DFT results

Li2S (Fm-3m), with the lattice vectors of Li2Se | MACE-MPA-0 (machine-learned potential) (remark: without LO-TO splitting) | highest-frequency Γ mode without LO–TO splitting 284 cm-1; vs experiment: unstrained Li2S (Fm-3m): highest zone-centre phonon 373 cm⁻¹ (powder, Raman spectroscopy)
Si | GFN1-xTB (tight binding) (remark: without LO-TO splitting) | highest-frequency Γ mode without LO–TO splitting 439 cm-1; vs experiment: highest zone-centre phonon 520 cm⁻¹ (Raman scattering)
SrAl2TiO6 (P4/mmm) | MACE-MPA-0 (machine-learned potential) (remark: without LO-TO splitting) | highest-frequency Γ mode without LO–TO splitting 875 cm-1
SnPtS4 (C2/m), under biaxial strain of -1.5% in the (001) plane | PBE+D3(BJ) (remark: without LO-TO splitting) | highest-frequency Γ mode without LO–TO splitting 333 cm-1
Cd3BeSe3Te (P3m1) | DFT-PBEsol (remark: without LO-TO splitting) | highest-frequency Γ mode without LO–TO splitting 498 cm-1
LaYO3 (P3m1), under biaxial strain of -1% in the (10-10) plane | SevenNet-l3i5+D3(BJ) (machine-learned potential) (remark: without LO-TO splitting) | highest-frequency Γ mode without LO–TO splitting 487 cm-1
MgZn6Se7 (R3m) | PET-MAD-S 1.6+D3(BJ) (machine-learned potential) (remark: without LO-TO splitting) | highest-frequency Γ mode without LO–TO splitting 342 cm-1
Hg2SeTe (R3m) | DFT-PBE (remark: without LO-TO splitting) | highest-frequency Γ mode without LO–TO splitting 149 cm-1
Pd5AlI2, 2D sheet, in-plane uniaxial ε = -0.75%, ⊥ shortest lattice translation | DFT-PBEsol (remark: without LO-TO splitting) | highest-frequency Γ mode without LO–TO splitting 264 cm-1
TaGa3 (I4/mmm), +2% biaxial strain in the (001) plane | PET-OMAD-S (machine-learned potential) (remark: without LO-TO splitting) | highest-frequency Γ mode without LO–TO splitting 193 cm-1
Sc3NbN4 (Pm-3m) | DFT-PBE (remark: without LO-TO splitting) | highest-frequency Γ mode without LO–TO splitting 523 cm-1
GeSi7 (Pmm2), at 2 GPa | GFN1-xTB (tight binding) (remark: without LO-TO splitting) | highest-frequency Γ mode without LO–TO splitting 460 cm-1
CaPb5SnGeO2 (Amm2) | MACE-MPA-0 (machine-learned potential) (remark: without LO-TO splitting) | highest-frequency Γ mode without LO–TO splitting 391 cm-1
In4PAs3 (P3m1) | GFN1-xTB (tight binding) (remark: without LO-TO splitting) | highest-frequency Γ mode without LO–TO splitting 335 cm-1
chalcopyrite LiInTe2 (I-42d) | DFT-PBE (remark: without LO-TO splitting) | highest-frequency Γ mode without LO–TO splitting 310 cm-1
Pd3Au3Sn2 (P-6m2) | MACE-MPA-0 (machine-learned potential) (remark: without LO-TO splitting) | highest-frequency Γ mode without LO–TO splitting 143 cm-1
WMoS2Se2 (P-6m2) | PBE+D3(BJ) (remark: without LO-TO splitting) | highest-frequency Γ mode without LO–TO splitting 424 cm-1
HfSi5C6 (P3m1) | DFT-PBE (remark: without LO-TO splitting) | highest-frequency Γ mode without LO–TO splitting 888 cm-1
InGaSb2 (P3m1), +4.5% [11-20]/[1-100] shear strain | DFT (LDA) (remark: without LO-TO splitting) | highest-frequency Γ mode without LO–TO splitting 215 cm-1
CaCN2 (R-3m), under biaxial strain of -1% in the (0001) plane | DFT-PBEsol (remark: without LO-TO splitting) | highest-frequency Γ mode without LO–TO splitting 2081 cm-1; vs experiment: unstrained CaCN2 (R-3m): highest zone-centre phonon 2031 cm⁻¹ (powder, IR absorption)
In3Se2S (Cm) | SevenNet-0+D3(BJ) (machine-learned potential) (remark: without LO-TO splitting) | highest-frequency Γ mode without LO–TO splitting 268 cm-1
Ru, +2.25% [0001]/[1-100] shear strain | EAM (force field) (remark: without LO-TO splitting) | highest-frequency Γ mode without LO–TO splitting 317 cm-1
Hf3ZrCP3 (Amm2) | PET-OMAD-S (machine-learned potential) (remark: without LO-TO splitting) | highest-frequency Γ mode without LO–TO splitting 504 cm-1
RuNiAl2 (P4/mmm), +1% biaxial strain in the (001) plane | PET-OMat-S (machine-learned potential) (remark: without LO-TO splitting) | highest-frequency Γ mode without LO–TO splitting 388 cm-1